{"compound": "barium silver sulfide (BaAg2S2)", "space_group": "P-3m1", "method": "SevenNet-l3i5 (machine-learned potential)", "average volume per atom [Å³ per atom]": 24.7, "expt.": "volume 23.97 Å³/atom (diffraction)"}
{"compound": "scandium lead niobium oxide (ScPb2NbO6)", "space_group": "Pmm2", "method": "LDA", "calculated bandgap [eV]": 2.25, "expt.": "ScPb2NbO6 (alloy, Pm-3m): band gap 3.2 eV (optical absorption edge)"}
{"compound": "MnFe2Co intermetallic", "space_group": "Pmmm", "system": "-0.75% uniaxial strain along [100]", "method": "PBE", "average volume per atom [Å³ per atom]": 11.4}
{"compound": "AsGa2Al3N6", "space_group": "Cm", "method": "PBEsol", "remark": "doubtful: the cell's symmetry or starting geometry may have kept it from a lower structure", "theoretical density [g/cc]": 4.572, "average nearest-neighbor distance ⟨d_NN⟩ [angstrom]": 1.914, "lattice constant a [angstrom]": 5.611, "cell length b [angstrom]": 9.639, "unit-cell parameter c [angstrom]": 5.095, "angle between the a and c axes of the conventional cell [deg]": 90.35}
{"compound": "MgSnN2", "space_group": "R3m", "system": "+3% uniaxial strain along [0001]", "method": "SevenNet-0+D3(BJ) (machine-learned potential)", "remark": "without LO-TO splitting", "highest optical phonon frequency at Γ [cm⁻¹]": 626}
{"compound": "tungsten cobalt boride (W2CoB2)", "space_group": "Immm", "system": "+0.5% uniaxial strain along [100]", "method": "PBE", "electronic density of states near the Fermi level (within about 0.2 eV) [states/eV per atom]": 0.479}
{"compound": "HfSnO4", "space_group": "P-4m2", "method": "BLYP", "electron effective mass [m_e]": 0.30}
{"compound": "ordered PbS0.5Te0.5", "space_group": "C2/m", "system": "+3% uniaxial strain along [001]", "method": "r2SCAN", "calculated smallest valence-to-conduction band gap at the same k-point [eV]": 0.803}